## Ag2ZnSnTe4 (I-4), +2.25% biaxial strain in the (001) plane
DFT (PBEsol) results
remark: without LO-TO splitting
maximum zone-center phonon frequency (no LO-TO splitting): 174 cm-1

## orthorhombic SrLaIr (Cmcm, no. 63), lattice parameters set to SrLaCo values
r2SCAN meta-GGA results
remark: without LO-TO splitting
maximum zone-center phonon frequency (no LO-TO splitting): 117 cm-1

## monoclinic Sc2ZrPdPt2 (C2/c, no. 15), +2% biaxial strain parallel to (001), zero out-of-plane strain
r2SCAN meta-GGA results
remark: without LO-TO splitting
maximum zone-center phonon frequency (no LO-TO splitting): 219 cm-1

## rhombohedral AgTlSe2 (R-3m, no. 166), +2.4% biaxial strain parallel to (11-20), zero out-of-plane strain
DFT (PBEsol) results
remark: without LO-TO splitting
maximum zone-center phonon frequency (no LO-TO splitting): 133 cm-1

## Cu3N (Pm-3m), +2.25% biaxial strain in the (001) plane
HSE06 hybrid DFT results
remark: without LO-TO splitting
maximum zone-center phonon frequency (no LO-TO splitting): 702 cm-1
observed: Cu3N (cubic anti-ReO3, Pm-3m): highest zone-centre phonon 629.1 cm⁻¹ (film, FTIR reflectivity and transmissivity)

## tetragonal BeHg2Zn2Se5 (I-4m2, no. 119)
HSE06 hybrid DFT results
remark: without LO-TO splitting
maximum zone-center phonon frequency (no LO-TO splitting): 479 cm-1

## trigonal CaYAg2Ge2 (P-3m1, no. 164)
r2SCAN meta-GGA results
remark: without LO-TO splitting
maximum zone-center phonon frequency (no LO-TO splitting): 200 cm-1

## rhombohedral Sr6Ca2N4Se (R3m, no. 160), +1.6% biaxial strain parallel to (0001), zero out-of-plane strain
DFT (PBEsol) results
remark: without LO-TO splitting
maximum zone-center phonon frequency (no LO-TO splitting): 413 cm-1

## orthorhombic Li4ZnCuAl2 (Cmmm, no. 65)
HSE06 hybrid DFT results
remark: without LO-TO splitting
maximum zone-center phonon frequency (no LO-TO splitting): 433 cm-1

## SnGeSi (P3m1), +1% biaxial strain in the (0001) plane
DFT (PBEsol) results
remark: without LO-TO splitting
maximum zone-center phonon frequency (no LO-TO splitting): 444 cm-1

## orthorhombic Nb3Cu (Cmmm, no. 65)
r2SCAN meta-GGA results
remark: without LO-TO splitting
maximum zone-center phonon frequency (no LO-TO splitting): 222 cm-1

## Zr3SSe5 (P3m1)
PET-OMAD-S+D3(BJ) (machine-learned potential) results
remark: without LO-TO splitting
maximum zone-center phonon frequency (no LO-TO splitting): 326 cm-1

## ScGaAl2N4 (P3m1), at 3 GPa
r2SCAN meta-GGA results
remark: without LO-TO splitting
maximum zone-center phonon frequency (no LO-TO splitting): 800 cm-1

## rhombohedral Sn4SSeTe2 (R-3m, no. 166), at 1.5 gigapascals
DFT (PBEsol) results
remark: without LO-TO splitting
maximum zone-center phonon frequency (no LO-TO splitting): 194 cm-1

## monoclinic In4SeS3 (Cm, no. 8), -0.5% biaxial strain parallel to (100)
HSE06+D3(BJ) results
remark: without LO-TO splitting
maximum zone-center phonon frequency (no LO-TO splitting): 325 cm-1

## trigonal W3MoS3Se5 (P3m1, no. 156), +2% biaxial strain parallel to (0001), zero out-of-plane strain
rVV10 results
remark: without LO-TO splitting
maximum zone-center phonon frequency (no LO-TO splitting): 385 cm-1

## orthorhombic TaNb3AsBi3 (Pmm2, no. 25), [010] axis strained uniaxially by -1.2%
MACE-MPA-0 (machine-learned potential) results
remark: without LO-TO splitting
maximum zone-center phonon frequency (no LO-TO splitting): 201 cm-1

## rhombohedral Rh2Cu3 (R-3m, no. 166), +0.5% biaxial strain parallel to (0001)
DFT (PBEsol) results
remark: without LO-TO splitting
maximum zone-center phonon frequency (no LO-TO splitting): 259 cm-1

## tetragonal BaPtPb3 (I4mm, no. 107)
optB88-vdW results
remark: without LO-TO splitting
maximum zone-center phonon frequency (no LO-TO splitting): 126 cm-1

## cubic BaSrCrTaO6 (F-43m, no. 216), at 6 gigapascals
HSE06 hybrid DFT results
remark: not the ground state; without LO-TO splitting
maximum zone-center phonon frequency (no LO-TO splitting): 884 cm-1

## cubic CrFeCoPb (F-43m, no. 216)
HSE06 hybrid DFT results
remark: doubtful; without LO-TO splitting
maximum zone-center phonon frequency (no LO-TO splitting): 188 cm-1

## AuInSn2 (P4/mmm)
PET-OMat-S (machine-learned potential) results
remark: without LO-TO splitting
maximum zone-center phonon frequency (no LO-TO splitting): 108 cm-1

## tetragonal Zr3CuZn2 (P4/mmm, no. 123)
r2SCAN meta-GGA results
remark: without LO-TO splitting
maximum zone-center phonon frequency (no LO-TO splitting): 191 cm-1

## Mn4Pt4BiSb3 (P-43m)
PET-OMat-S (machine-learned potential) results
remark: without LO-TO splitting
maximum zone-center phonon frequency (no LO-TO splitting): 193 cm-1

## monoclinic Cu2In (C2/c, no. 15), +1.2% biaxial strain parallel to (010)
DFT (PBEsol) results
remark: without LO-TO splitting
maximum zone-center phonon frequency (no LO-TO splitting): 204 cm-1

## RuN2 (Pnnm), at 9 GPa
HSE06 hybrid DFT results
remark: without LO-TO splitting
maximum zone-center phonon frequency (no LO-TO splitting): 1092 cm-1

## rhombohedral Pb3MgSe2Te2 (R3m, no. 160)
PET-MAD-S 1.6 (machine-learned potential) results
remark: without LO-TO splitting
maximum zone-center phonon frequency (no LO-TO splitting): 220 cm-1

## hexagonal Ta2InC (P63/mmc, no. 194)
SevenNet-0 (machine-learned potential) results
remark: without LO-TO splitting
maximum zone-center phonon frequency (no LO-TO splitting): 578 cm-1

## orthorhombic GeSSe (I212121, no. 24)
PET-OMAD-S (machine-learned potential) results
remark: without LO-TO splitting
maximum zone-center phonon frequency (no LO-TO splitting): 373 cm-1

## ScGa6AlN8 (P-42m)
DFT (PBEsol) results
remark: without LO-TO splitting
maximum zone-center phonon frequency (no LO-TO splitting): 738 cm-1

## tetragonal Ti2Ru4AgAl3 (P4mm, no. 99)
DFT (PBEsol) results
remark: without LO-TO splitting
maximum zone-center phonon frequency (no LO-TO splitting): 387 cm-1

## rock-salt CdS (Fm-3m), +0.5% biaxial strain in the (110) plane
HISS results
remark: without LO-TO splitting
maximum zone-center phonon frequency (no LO-TO splitting): 128 cm-1
observed: CdS (F-43m): highest zone-centre phonon 246 cm⁻¹ (film, 4.1 nm, 100 K, in situ resonant Raman)